First-principles data

Task: estimate the EAM (force field) result for L10 NiCu [No. 123].
Answer: softest optical mode frequency at q = 0 (negative if unstable) 197.4 1/cm

Q: What does PBEsol give for GaAl2PN4 [I-42m]?
A: The density is 3.974 g/cm3, the average nearest-neighbour interatomic distance is 1.812 angstrom, the lattice parameter a is 4.761 angstrom, the c-axis lattice parameter is 7.767 angstrom and the mean distance d_avg of the 4 nearest atoms from the P site is 1.655 angstrom.

Experiment gives Zr3Au (Pm-3n) a volume of 20.64 Å³/atom (diffraction).
Task: estimate the r2SCAN+SOC result for A15 Zr₃Au.
Answer: mean atomic volume 21 Å³ per atom

Task: estimate the LDA result for rock-salt ZrN [No. 225].
Answer: average DOS within approximately ±0.4 eV of the Fermi level 0.315 states/eV per atom

In experiments on Nb (Im-3m), a = 3.3 Å (bcc, 293 K) and the density is 8.569 g/cm³ (293 K).
Task: estimate the PBEsol result for Nb.
Answer: lattice parameter a 3.268 angstrom, density 8.839 g/cm3, average nearest-neighbour interatomic distance 2.830 angstrom and average distance from Nb to its 8 nearest neighbors 2.830 angstrom

Task: estimate the PBEsol result for NiB [No. 62].
Answer: average DOS within approximately ±0.2 eV of the Fermi level 0.404 states/eV per atom, VRH shear modulus G 121.4 GPa, VRH-averaged elastic modulus E 318.2 GPa, ν_VRH 0.310, aggregate compressional wave velocity VP 7.763 km s⁻¹ and speed of sound (shear waves, polycrystal) 4.069 km s⁻¹

Task: estimate the PET-MAD-S 1.6 (machine-learned potential) result for In₂AlP₂Sb [No. 119].
Answer: C44 35.55 GPa, ν_VRH 0.297, estimated Vickers hardness (empirical correlation) 4.335 GPa, aggregate compressional wave velocity VP 4.654 km s⁻¹, speed of sound (shear waves, polycrystal) 2.499 km s⁻¹ and Debye temperature from elastic wave velocities 278.6 K

Task: estimate the PET-MAD-S 1.6 (machine-learned potential) result for B20 RuSi.
Answer: directionally averaged lattice thermal conductivity κL at 300 K 8.723 W/mK and directionally averaged lattice thermal conductivity at 300 K without isotope scattering 8.915 W/mK